Calculated properties

CuAuTe(010) (Cmcm), 8.9 Å thin film by LDA -> WF 4.33 eV
ScNbS2Se2 (C2/m), sheet, 1 layer by vdW-DF-C09 -> WF 5.82 eV
dicalcium nitride(11-20) (R-3m), 3.6 Å thin film by GGA-PBEsol -> WF 2.06 eV [experiment: Ca2N (R-3m): work function 2.6 eV (plane perpendicular to the anionic electron layer)]
marcasite-type ruthenium diantimonide(010) (Pnnm), 13.3 Å thin film by GGA-PBE -> WF 4.60 eV
HfTaO4(101) (P4/mmm), 5.8 Å thin film by PW91 -> WF 3.02 eV
ScTiN2 (Pmmn), (010) surface, 4.4 Å film by LDA -> WF 2.61 eV
Fe3Si (Fm-3m), (110) surface, 9.9 Å film by r²SCAN -> WF 4.75 eV
ZrSnS2Se2, Se-site Cl in a sheet, 12.5% Cl-doped by GGA-PBE -> WF 5.67 eV
Pb3Si2C3, free-standing 2D crystal by GGA-PBE (remark: doubtful) -> WF 4.08 eV
PtNiSi(11-20) (P3m1), 7.8 Å thin film by PW91 -> WF 5.00 eV
WC-type molybdenum mononitride(11-20), 4.3 Å thin film by GGA-PBEsol -> WF 4.14 eV [experiment: MoN (phase not stated): work function 5.33 eV (capacitor top electrode material)]
Ni2Cu3Al5(110) (P4/mmm), 8.3 Å thin film by GGA-PBE -> WF 4.61 eV
LaCu2Si2 (I4/mmm), (100) surface, 8.3 Å film by r²SCAN -> WF 3.86 eV
gold dioxide, (001) slab, t ≈ 7 Å, outermost Au atoms replaced with Cu by GGA-PBEsol -> WF 6.79 eV
TiNiGe2(100) (Pmn21), 3.9 Å thin film by r²SCAN -> WF 4.59 eV
LaIrGe3(100) (I4mm), 8.9 Å thin film by GGA-PBEsol -> WF 4.19 eV
rhombohedral bismuth(10-11) (R-3m), 18.9 Å thin film by BLYP -> WF 4.07 eV [experiment: Bi (R-3m): work function 4.22 eV (relatively uncertain value, photoemission)]
SnSb2S2Te2(10-11) (R-3m), 10.6 Å thin film by GGA-PBEsol -> WF 4.43 eV
Cu3Sb, (100) film, about 9 Å thick, with Ag for the outermost Cu by HSE06 (remark: doubtful: this k-mesh is coarse for a metal) -> WF 4.36 eV
TiNbRu2(110) (P4/mmm), 4.3 Å thin film by r²SCAN -> WF 4.33 eV
Ti4S4TeSe3 (P3m1), free-standing 2D crystal, 3-layer slab by r²SCAN+D3(BJ)-ATM+SOC -> WF 5.49 eV
Nb3Ga2(100) (P4/mbm), 3.5 Å thin film by GGA-PBE -> WF 4.21 eV
TaTiSi2, (010) film, about 10 Å thick (on the ordered crystal's own axes), with Nb for the outermost Ta by LDA -> WF 4.28 eV
FePtSi2(001) (P21), 9.3 Å thin film by GGA-PBE (remark: doubtful) -> WF 4.96 eV
GaSe, neutral Ga vacancy in a sheet, 36-atom cell by LDA -> WF 5.69 eV
TaWMo3(010) (Cm), 4.5 Å thin film by r²SCAN -> WF 4.51 eV
corundum-type titanium sesquioxide(0001), 9.3 Å thin film by LDA -> WF 2.72 eV [experiment: Ti2O3 (R-3c): work function 3.9 eV (single crystal, (10-12) face, UHV cleaved)]
Fe4Ni(001) (I4/mmm), 7.1 Å thin film by revPBE -> WF 3.14 eV
tantalum monocarbide, (11-20) slab, t ≈ 11 Å, outermost C atoms replaced with Ge by GGA-PBE -> WF 4.66 eV
rock-salt InSe (Fm-3m), (110) surface, 4.2 Å film by LDA -> WF 5.24 eV [experiment: InSe (R3m): work function 4.5 eV ((001) face, XPS secondary-electron cutoff)]
CsRb3(110) (Fm-3m), 12.0 Å thin film by r²SCAN -> WF 2.19 eV
fcc gold(111), 9.4 Å thin film by r²SCAN -> WF 5.16 eV [experiment: work function 5.31 eV (fcc, (111) face)]